Calculated properties

At the PBE+D3(BJ) level, HfSeTe [P-3m1, #164] shows a formation energy from the elements of -0.9 eV/atom. According to LDA, CrN [I4/mmm, #139] (-2.4% biaxial strain in the (001) plane) has an atomic volume of 8 Å³ per atom. When unstrained CrN (Fm-3m) is measured, the volume is 8.92 Å³/atom (diffraction). According to PBE, Bi2RuAlO6 [P4/mmm] has a formation energy from the elements of -1.3 eV/atom. According to HSE06, CdZn2S2Se [I-4m2, #119] (+2% uniaxial strain along [100], other dimensions held) has a calculated bandgap of 2.4 eV. According to r2SCAN, Sn3GeO4 [P21] (-3% biaxial strain in the (010) plane, other dimensions held) has an electron effective mass m* of 0.33 m_e. At the PBEsol level, RhCo4 [I4/mmm, #139] shows a formation energy from the elements of 0.1 eV/atom. According to PW91, GaB2N2P [P3m1, #156] has an electron effective mass m* of 0.41 m_e. According to PBE, Sn5S3Te2 [I4/mmm, #139] has an atomic volume of 29 Å³ per atom. At the PET-OMat-S (machine-learned potential) level, PtNi3GeSi3 [Pm] (+1.5% shear strain between [010] and [100]) shows a strain energy of 0.815 meV/atom and a τ of 1.339 GPa. According to HSE06@PBE, 19H-SiC [P3m1] (-0.5% biaxial strain in the (10-10) plane) has a calculated bandgap of 2.9 eV. Experiment gives unstrained SiC (hexagonal, P63mc) a band gap of 2.86 eV (single crystal, 300 K, indirect, optical absorption). According to PET-MAD-S 1.6 (machine-learned potential), CuGaSe2 [Pmn21, #31] (+2% biaxial strain in the (100) plane, other dimensions held) has a strain energy of 7.576 meV/atom and an average in-plane stress (σxx + σyy)/2 (tensile > 0) of 2.634 GPa. At the PBE level, NbSSe [P-6m2, #187] shows a mean density of states in a window of roughly ±0.2 eV centred on EF of 0.893 states/eV per atom. According to PBE, Mg2TiSiO6 [R3] (-1.6% biaxial strain in the (10-10) plane) has a strain energy of 5.538 meV/atom and an average in-plane stress (σxx + σyy)/2 (tensile > 0) of -5.460 GPa. At the PBE level, Y2ScInN4 [R3m, #160] (remark: doubtful: it includes the strain energy of another functional's geometry) shows a formation energy from the elements of -1.5 eV/atom. At the optB88-vdW level, LaAlSi [I41md, #109] (on the lattice of LaAlGe) shows a calculated bandgap of 0.0 eV. At the HSEsol level, InGaZnO4 [R3m, #160] shows a calculated bandgap of 2.7 eV. In experiments on InGaZnO4 (R-3m), the band gap is 3.5 eV (single crystal).